Compound & Symmetry & System & experiment & Theory & Result \\
\hline
ZnGa2TiN4 & I-42m & temperature: 300 & - & Boltzmann equation in r2SCAN & mean lattice thermal conductivity at 300 K by the Boltzmann equation in r2SCAN 60.68 W/(m K); lattice thermal conductivity in r2SCAN at 300 K in the worst direction 60.20 W/(m K); ratio of the best direction's lattice thermal conductivity to the worst's at 300 K by the Boltzmann equation in r2SCAN 1.02; mean width of the phonons, as a share of their frequency, at 300 K by the Boltzmann equation in r2SCAN 0.6 %; share of the lattice thermal conductivity that is tunnelling between modes at 300 K by the Boltzmann equation in r2SCAN 0.0 % \\
Rb3CuTiSe4 & P2/c & - & - & DFT-r2SCAN & volume 33.2 Å³ per atom \\
BiSBr & Pmmn & - & BiSBr (Pnma): smallest direct gap 2.03 eV (film, photothermal deflection spectroscopy), density 6.83 g/cm³ (298 K, X-ray) & HSE06+D3 & calculated least direct gap 2.15 eV; density 6.11 g/cm³; energy above competing phases 79 meV/atom \\
Sr2AlSbO6 & P4/mmm & - & - & DFT-r2SCAN & mean electron effective mass 0.38 electron masses \\
YCBr & C2/m & - & - & r2SCAN+rVV10 & formation energy -1.30 eV per atom \\
Na2ZnGeSe4 & I-4 & - & - & r2SCAN+rVV10 & calculated band gap 2.16 eV \\
ZnC4O4 & I-4 & - & - & DFT-r2SCAN & electronic permittivity by r2SCAN 3.24 \\
Ca2CuH5 & I4mm & - & - & DFT-r2SCAN & net magnetic moment 0.00 μB per atom \\